Computed values

Sn2AsBr (space group Amm2), -1.5% uniaxial strain along [100] by DFT-LDA → mean Fermi velocity ⟨vF⟩ 4.614 10⁵ m/s, E(ε) − E(0) 0.978 meV/atom, axial stress under uniaxial loading (tensile positive) -0.618 GPa
cubic Y4PSe3 (space group Pm-3m), on the lattice of Y4PS3 by DFT (PBE) → ⟨dNN⟩ 2.781 Å, Se-site bond length averaged over the 6 nearest neighbours 2.781 Å
theta-TaN (space group P-6m2) by PET-OMAD-S (machine-learned potential) → K0 315 GPa [lab value: bulk modulus 369 GPa (powder, synchrotron XRD in a diamond anvil cell to 41 GPa)]
tetragonal ordered ZnS0.5Te0.5 (space group P-4m2), -1.5% biaxial strain in the (110) plane by DFT (PBE) → out-of-plane strain ε⊥ for the (110) orientation 1.621 %
cubic HfSrO3 by DFT (PBE) → a 4.139 Å, density ρ 7.359 g/cm3, ⟨dNN⟩ 2.241 Å [lab value: a = 4.08 Å (perovskite, cubic perovskite cell); HfSrO3 (orthorhombic perovskite, Pnma): density 7.6 g/cm³]
4H-SiC by DFT-LDA → ε∞ (isotropic average) 7.139 [lab value: electronic permittivity 6.78 (4-layer polytype, along c, fit to measured refractive indices)]
hexagonal ordered Hf0.5Zr0.5Ni3 (space group P-6m2) by DFT (PBE) → N(E) within ~0.2 eV of EF 0.264 states/eV per atom
monoclinic NiPdTi2Si4 (space group Pm) by PET-OMat-S (machine-learned potential) → mean atomic volume 14 Å3/atom
Au4InBi (space group P-6m2) by PET-OMat-S (machine-learned potential) → lowest Γ-point phonon frequency excluding acoustic modes (imaginary reported as negative) -27.47 cm^-1
trigonal SnMnBa2O6 (space group P-3m1), -1% uniaxial strain along [0001] by MACE-MPA-0 (machine-learned potential) → mean atomic volume 16 Å3/atom
trigonal VZrHf2Se8 (space group P-3m1) by PBE+D3(BJ) → mean atomic volume 23 Å3/atom
tetragonal TaYO4 (space group P-4m2) by CHGNet 0.3.0 (machine-learned potential) → mean atomic volume 12 Å3/atom [lab value: TaYO4 (P2/c): volume 12.25 Å³/atom (diffraction)]